- monoclinic AlPt<sub>2</sub>Pd<sub>4</sub>La<sub>2</sub> (C2/m), uniaxially strained by +1.2% along [001]: CHGNet 0.3.0 (machine-learned potential) cell volume per atom 19.5 Å³/atom
- rhombohedral Sb<sub>2</sub>Ga<sub>3</sub>P<sub>4</sub>As (R3m): mBEEF DOS within ~0.2 eV of E<sub>F</sub> 0.307 states/eV per atom
- trigonal SnCdBr<sub>6</sub> (P3): PBEsol hole conductivity effective mass (directional harmonic mean) 0.887 m_0, energy difference ΔE with respect to the R-3 ordered configuration 24.63 meV per atom
- tetragonal CuAg<sub>2</sub>BaF<sub>8</sub> (I-4): MS-PBEl theoretical energy band gap 0.00 eV
- cubic Co<sub>2</sub>Pu (Fd-3m): r2SCAN (remark: doubtful: the cell is unstable against strain in DFT) Hill-averaged shear modulus G<sub>H</sub> 32.96 GPa, Hill Young's modulus E<sub>H</sub> 91.47 GPa, elastic stiffness coefficient c<sub>11</sub> 169.2 GPa, elastic stiffness coefficient c<sub>12</sub> 118.5 GPa, elastic stiffness coefficient c<sub>44</sub> 39.27 GPa, Voigt-Reuss-Hill Poisson ratio ν<sub>VRH</sub> 0.387
- rhombohedral V<sub>2</sub>CAs<sub>2</sub> (R-3m), biaxial ε<sub>∥</sub> = +1.5%, (0001) plane: rev-vdW-DF2 ΔE vs. the undeformed cell 5.596 meV per atom, average of the two in-plane principal stresses (tension taken as positive) 4.058 GPa
- VF3 (Pm-3m): PBEsol theoretical energy band gap 0.00 eV
- thiourea phase V (CH<sub>4</sub>N<sub>2</sub>S): DD-r²SCANH theoretical minimum direct band gap 6.303 eV
- hexagonal InCu<sub>6</sub>Cd (P-6m2): PET-OMat-S (machine-learned potential) elastic stiffness coefficient c<sub>44</sub> 26.81 GPa, Voigt-Reuss-Hill Poisson ratio ν<sub>VRH</sub> 0.442
- orthorhombic SnCaSrO<sub>4</sub> (Cmcm): rigid-ion Morse (force field) cell volume per atom 14.4 Å³/atom
- tetragonal AlMn<sub>2</sub>Si (I4/mmm), spins antiparallel between neighbouring (100) planes: PBEsol cell volume per atom 12.0 Å³/atom
- rhombohedral SnIn<sub>4</sub>Se<sub>8</sub> (R3m): PET-OMAD-S (machine-learned potential) cell volume per atom 26.7 Å³/atom
- rhombohedral Ni<sub>3</sub>Pt<sub>3</sub>Fe (R3m): PET-OMat-S (machine-learned potential) elastic stiffness coefficient c<sub>44</sub> 64.33 GPa, Voigt-Reuss-Hill Poisson ratio ν<sub>VRH</sub> 0.327, polycrystalline longitudinal sound velocity 4.663 km s⁻¹, polycrystalline shear wave velocity 2.364 km s⁻¹, Debye temperature from elastic constants 332.7 K
- Fe2CrCSn (P4/mmm): rVV10 magnetic moment 0.76 μ_B/atom
- monoclinic CuZnMg<sub>5</sub>Ca (C2/m): LDA (remark: doubtful: it includes the strain energy of another functional's geometry) formation energy -0.07 eV/atom
- orthorhombic NiCoFe (Pnma): r2SCAN formation energy 0.00 eV/atom
- orthorhombic CH<sub>3</sub>SiNO (Pnma): HSE06+D3 lattice parameter a 7.978 Å, b 6.502 Å, c-axis lattice parameter 7.114 Å, density ρ 1.316 g/cc, average distance from each atom to its closest neighbor 1.349 Å, shortest bond length from N to its first coordination sphere 1.191 Å [experiment: a = 7.96, b = 6.52, c = 7.1 Å (single crystal, 138 K, single-crystal X-ray diffraction, on the paper's own axes)]
- hexagonal Fe<sub>2</sub>LaGe (P6<sub>3</sub>/mmc): HSE06 (remark: doubtful: the cell isn't fully relaxed) cell volume per atom 21.0 Å³/atom
- monoclinic Sn<sub>4</sub>Cu<sub>2</sub>Ni (C2/m): HSE06 bulk modulus B 86 GPa
- PbWS2Se2 (P-3m1): TM DOS within ~0.2 eV of E<sub>F</sub> 0.368 states/eV per atom
- monoclinic C<sub>18</sub>H<sub>8</sub>N<sub>4</sub>O<sub>2</sub> (C2/m): r²SCAN+D3(BJ) (remark: doubtful) effective mass of electrons 1.46 m_0
- tetragonal AgSr<sub>5</sub> (P4/mmm), biaxial ε<sub>∥</sub> = +1%, (100) plane: PET-MAD-S 1.6 (machine-learned potential) ΔE vs. the undeformed cell 1.197 meV per atom, average of the two in-plane principal stresses (tension taken as positive) 0.391 GPa
- Pt3Rh2CuAl6 (Cmmm): r2SCAN cell volume per atom 13.8 Å³/atom
- cubic BaSiF<sub>6</sub> (Fm-3m): PBEsol (remark: without LO-TO splitting) highest phonon wavenumber at q = 0 (without LO–TO splitting) 688 1/cm